r2SCANh run on LuCu2ScO4 (P-3m1, #164) finished: cell volume per atom = 13.6 A^3/atom
r²SCAN run on Y2In (P6_3/mmc, #194) finished: cell volume per atom = 28.4 A^3/atom; vs experiment: volume = 28.26 Å³/atom (diffraction)
HSEsol run on rhombohedral ZnIn2S4 (R3m) finished: cell volume per atom = 22.4 A^3/atom; vs experiment: volume = 22.65 Å³/atom (diffraction)
r2SCAN+rVV10 run on RbYTeS (P-3m1, #164) finished: cell volume per atom = 31.5 A^3/atom
r²SCAN run on Mg2TcO4 (Imm2, #44) finished: cell volume per atom = 10.9 A^3/atom
r²SCAN run on Pd2CoGa (I4/mmm, #139) finished: cell volume per atom = 13.8 A^3/atom
r2SCAN+U+rVV10 run on O3-type KCrO2 finished: cell volume per atom = 11.9 A^3/atom; vs experiment: volume = 11.97 Å³/atom (diffraction)
r²SCAN run on Ra2BiInO5 (Cc, #9) finished: cell volume per atom = 19.7 A^3/atom
r²SCAN run on SrBeO2 (C2/c, #15), spin-restricted finished: cell volume per atom = 11.4 A^3/atom
PBE run on AgBrCl4 (Pccm) finished: cell volume per atom = 44.1 A^3/atom
r2SCAN+U run on BeMnO3 (R-3c, #167) finished: cell volume per atom = 8.3 A^3/atom
r2SCAN+rVV10 run on PbCl2·2H2O (P2_1, #4) finished: cell volume per atom = 14.1 A^3/atom
r2SCAN+rVV10 run on Cu2SeS3 (P2_1, #4) finished: cell volume per atom = 16.7 A^3/atom
r2SCAN+rVV10 run on LiNbN2 (I41/amd) finished: cell volume per atom = 10.0 A^3/atom
r2SCAN+U run on Ce2UO6 (Immm, #71) finished: cell volume per atom = 13.6 A^3/atom
r²SCAN run on HfRe2 (P6_3/mmc, #194) finished: cell volume per atom = 17.1 A^3/atom
r²SCAN run on SrLaC3 (I2_13, #199) finished: cell volume per atom = 17.7 A^3/atom
PBE run on EuRuAl2 (Cmcm, #63) finished: cell volume per atom = 20.3 A^3/atom
r²SCAN run on rutile GeO2 (P42/mnm), no spin finished: cell volume per atom = 9.3 A^3/atom; vs experiment: GeO2 (P42/mnm): volume = 9.26 Å³/atom (diffraction)
HSE06 run on NaMgP (P63/mmc) finished: cell volume per atom = 21.1 A^3/atom
r²SCAN run on AgCrTiS4 (I2_12_12_1, #24) finished: cell volume per atom = 19.2 A^3/atom
r2SCAN+rVV10 run on Cs3Bi2F9 (R-3m, #166) finished: cell volume per atom = 24.8 A^3/atom
r²SCAN run on Rb2KIrO6 (Fm-3m, #225) finished: cell volume per atom = 17.3 A^3/atom
r²SCAN run on NaMn3Ge4O12 (Im-3, #204) finished: cell volume per atom = 9.7 A^3/atom
r²SCAN run on GaPO4 (I-4, #82) finished: cell volume per atom = 14.9 A^3/atom; vs experiment: GaPO4 (P3121): volume = 12.74 Å³/atom (293 K, diffraction)
PBE run on ZrGa4 (I4/mmm, #139) finished: cell volume per atom = 18.1 A^3/atom
r²SCAN run on SrLaRuO4 (I4mm) finished: cell volume per atom = 13.8 A^3/atom
r2SCAN+rVV10 run on As2SeS2 (P2_1/c, #14) finished: cell volume per atom = 24.3 A^3/atom
r²SCAN run on Ag2NiPdF6 (R-3, #148) finished: cell volume per atom = 13.0 A^3/atom
r²SCAN run on defect wurtzite C2HN3 finished: cell volume per atom = 5.8 A^3/atom
r²SCAN run on Ag6W4S11 (P2_1/m, #11) finished: cell volume per atom = 22.0 A^3/atom
r2SCAN+U run on Sc2O3 (Fddd, #70), spin-restricted finished: cell volume per atom = 12.7 A^3/atom; vs experiment: Sc2O3 (Ia-3): volume = 11.96 Å³/atom (diffraction)